First-principles data

Experimentally, unstrained GeTe (rhombohedral ferroelectric, R3m) has a highest zone-centre phonon of 127 cm⁻¹ (Raman scattering). We ran r2SCAN on α-GeTe (space group R3m) (-2.4% biaxial strain in the (0001) plane) (remark: without LO-TO splitting) and found that its ω_max(Γ) is 172 cm-1.

When a sheet of NiBr2 (on the lattice of NiCl2) is calculated with PW91+U (remark: without LO-TO splitting), the ω_max(Γ) is 252 cm-1.

We ran GFN1-xTB (tight binding) on ordered W0.25Mo0.75S2 (space group No. 187) (+0.5% biaxial strain in the (0001) plane) (remark: doubtful: it relaxed to a cell whose proportions differ from the given one's by over 8%) and found that its atomic volume is 17.7 Å³ per atom.

When monoclinic HfMo2O8 (space group No. 15) (-2% biaxial strain in the (001) plane) is calculated with PBEsol, the atomic volume is 12.4 Å³ per atom.

When Ni2 Pd1 Si4 Ti1 (space group No. 6) is calculated with PET-OMat-S (machine-learned potential), the compression modulus is 137 GPa.

When tetragonal LaOCl (space group No. 129) (-3% biaxial strain in the (001) plane) is calculated with AM05, the calculated bandgap energy is 3.90 eV.

We ran PBE on Ta1 W1 (space group No. 65) and found that its atomic volume is 17.0 Å³ per atom.

When Al3 As2 Ga5 Sb6 (space group No. 6) is calculated with PET-OMat-S+D3(BJ) (machine-learned potential) (remark: without LO-TO splitting), the ω_max(Γ) is 347 cm-1.

When HfTi3Si4 (space group Pm) (+1% biaxial strain in the (001) plane) is calculated with PBEsol, the atomic volume is 15.3 Å³ per atom.

When antiperovskite Sc3TlC is calculated with PBE, the Hill shear modulus is 81.78 GPa, the VRH Young's modulus is 191.7 GPa, the elastic stiffness coefficient c11 is 212.8 GPa, the elastic stiffness coefficient c12 is 39.89 GPa, the elastic stiffness coefficient c44 is 78.79 GPa and the Poisson's ratio (Voigt–Reuss–Hill average) is 0.172.

We ran optB88-vdW on Ga2 In1 P3 (space group No. 156) (-1.5% biaxial strain in the (0001) plane) and found that its harmonic average of the effective mass of holes over crystal directions is 0.208 mₑ.

When Ru1 Si1 Sm1 (space group No. 129) (+2.4% biaxial strain in the (001) plane, other dimensions held) is calculated with LDA (VWN), the average DOS within approximately ±0.2 eV of the Fermi level is 4.612 states/eV per atom, the electron spin polarization in an energy window around EF is 92.98 % and the largest local spin magnetic moment μ_spin is 5.647 Bohr magnetons.

When HfZr2TiO8 (space group P-4m2) is calculated with PBEsol+U (remark: doubtful), the CBM effective mass is 1.70 mₑ.

When ordered Mg0.5Zn0.5 (space group No. 51) is calculated with BLYP (remark: without LO-TO splitting), the ω_max(Γ) is 252 cm-1.

We ran MACE-MPA-0 (machine-learned potential) on Ir1 Na4 O6 Ru1 (space group No. 5) (at 2 GPa) and found that its atomic volume is 11.5 Å³ per atom.

When La1 Pd5 (space group No. 191) (-3% biaxial strain in the (0001) plane) is calculated with r2SCAN, the average DOS within approximately ±0.2 eV of the Fermi level is 0.660 states/eV per atom, the energy relative to the unstrained structure is 27.43 meV per atom and the average of the two in-plane principal stresses (tension taken as positive) is -8.696 GPa.

We ran PET-OMAD-S (machine-learned potential) on Ga2 N1 P1 (space group No. 164) (remark: doubtful: it includes the strain energy of another functional's geometry) and found that its E_f is 0.23 eV atom⁻¹.

We ran LDA on ZrN (space group P63/mmc) (-1.5% uniaxial strain along [11-20]) and found that its ⟨ε⊥⟩ is 0.341 %.

We ran r2SCAN on Cu1 Th2 (space group No. 140) and found that its minimum optical phonon frequency ω_min at the Γ point (imaginary modes negative) is 27.55 cm-1.

We ran optB88-vdW on ordered CdS0.5Se0.5 (space group No. 156) (remark: doubtful: the differences between the cells may be largely numerical noise or rounding) and found that its CBM effective mass is 0.08 mₑ.

Measurements on unstrained NiSi2 (C1 (CaF2 type), Fm-3m) find a density of 4.84 g/cm³. Measurements on unstrained NiSi2 (cubic Fm-3m) find a = 5.406 Å (diffraction). We ran PBE on fluorite-type NiSi2 (-2% uniaxial strain along [111]) and found that its lattice parameter a is 5.428 angstrom, its density is 4.773 g/cm^3, its average distance from each atom to its closest neighbor is 2.329 angstrom, its min. Si–1NN distance is 2.329 angstrom, its largest Si–ligand distance in the first coordination shell is 2.358 angstrom and its ⟨ε⊥⟩ is 0.572 %.

We ran r2SCAN+D3(BJ) on Bi1 Sb1 Te3 (space group No. 8) (remark: doubtful: it includes the strain energy of another functional's geometry) and found that its E_f is -0.13 eV atom⁻¹.

We ran MACE-MPA-0 (machine-learned potential) on SnSi3Ge4 (space group Cc) and found that its ΔE relative to the Cm ordered structure (42% unlike pairs) is -3.128 meV per atom.

When C3 Hf1 Ti2 (space group No. 139) is calculated with MACE-MPA-0 (machine-learned potential), the minimum optical phonon frequency ω_min at the Γ point (imaginary modes negative) is 172.3 cm-1.